[HISS] SrNiSn2Ge (space group I4mm): calculated energy band gap = 0.0 eV
[hybrid DFT (HSE06)] wurtzite InP, -0.8% biaxial strain in the (10-10) plane: calculated energy band gap = 1.5 eV; vs experiment: InP (P63mc): band gap = 1.42 eV (nanostructure, 300 K, photoluminescence)
[LAK] RbY2TlSe4 (space group P-6m2, #187), -1% biaxial strain in the (11-20) plane: calculated energy band gap = 2.2 eV
[PBEsol+DMFT] MnCo3Ga4 (space group P4/mmm): calculated energy band gap = 0.0 eV
[hybrid DFT (HSE06)] Sc6WO12 (space group R-3, #148): calculated energy band gap = 4.7 eV
[GW (G0W0 from HSE06)] SnGeO4 (space group Cmmm, #65), +1.2% biaxial strain in the (100) plane: calculated energy band gap = 3.5 eV
[r2SCAN+D3(BJ)] Si2SSe3 (space group C2/m, #12), C2/m order with 0% unlike pairs: calculated energy band gap = 2.2 eV
[rVV10] Pd2HfGe2 (space group I4/mmm, #139): calculated energy band gap = 0.0 eV
[DFT (r2SCAN)] TaW3 (space group Immm, #71): calculated energy band gap = 0.0 eV
[HSE06+D3] C7H7NO2S4 (space group P21/c, #14): calculated energy band gap = 2.2 eV
[MS-B86bl] V2PdHgS4 (space group P312, #149): calculated energy band gap = 0.0 eV
[hybrid DFT (HSE06)] Ba2Sc2Sn2O (space group I4/mmm, #139): calculated energy band gap = 0.0 eV
[ωB97X] BeAg2SiS4 (space group P1): calculated energy band gap = 8.0 eV
[DFT (PBEsol)] Ni3Au4 (space group I4/mmm, #139), +2.4% uniaxial strain along [100]: calculated energy band gap = 0.0 eV
[HSE06+D3] InGa2TeSe2 (space group P3m1, #156), at 1 GPa: calculated energy band gap = 0.9 eV
[HSE06+D3(BJ)] C5H3Cl2HgI2As (space group C2/c, #15): calculated energy band gap = 2.9 eV
[DFT (PBEsol)] Mg2AsSb3 (space group Cmc21, #36): calculated energy band gap = 0.0 eV
[r2SCAN+rVV10] In7P4As3 (space group R3m), R3m order with 29% unlike pairs: calculated energy band gap = 0.5 eV
[PBEsol+SOC] Ca2Fe2Cu (space group Immm, #71) (remark: not the ground state): calculated energy band gap = 0.0 eV
[hybrid DFT (HSE06)] ZnSiO3 ilmenite: calculated energy band gap = 5.9 eV
[hybrid DFT (HSE06)] Ti2RuCoSb2 (space group R3m, #160): calculated energy band gap = 0.0 eV
[hybrid DFT (HSE06)] Sr4Ru2CoNiSi4 (space group P1, #1): calculated energy band gap = 0.0 eV
[DFT (PBEsol)] ZrRu2N (space group P4/nmm, #129), on the lattice of ZrNb2N: calculated energy band gap = 0.0 eV
[hybrid DFT (HSE06)] CaCoNiGa2 (space group P42/mmc, #131): calculated energy band gap = 0.0 eV
[AM05] Zr2TaGe6 (space group C222, #21): calculated energy band gap = 0.0 eV
[DFT (r2SCAN)] Zr3In2S6 (space group C2/m, #12), -2.25% biaxial strain in the (010) plane, other dimensions held: calculated energy band gap = 0.0 eV
[DFT (LDA)] Mn3Zn (space group R-3m, #166): calculated energy band gap = 0.0 eV
[DFT (r2SCAN)] In2Te (space group Fmm2, #42): calculated energy band gap = 0.0 eV
[vdW-DF3-opt2] Ba2AuCuAs2 (space group P-6m2, #187), at 8 GPa: calculated energy band gap = 0.0 eV
[HSE06+D3(BJ)] CS2 (space group Pnma, #62), at 1.5 GPa: calculated energy band gap = 3.3 eV
[DFT (r2SCAN)] Pt5Ni2Ge4 (space group P3m1): calculated energy band gap = 0.0 eV
[HSEsol] Fe9Al2Ga (space group C2/c): calculated energy band gap = 0.0 eV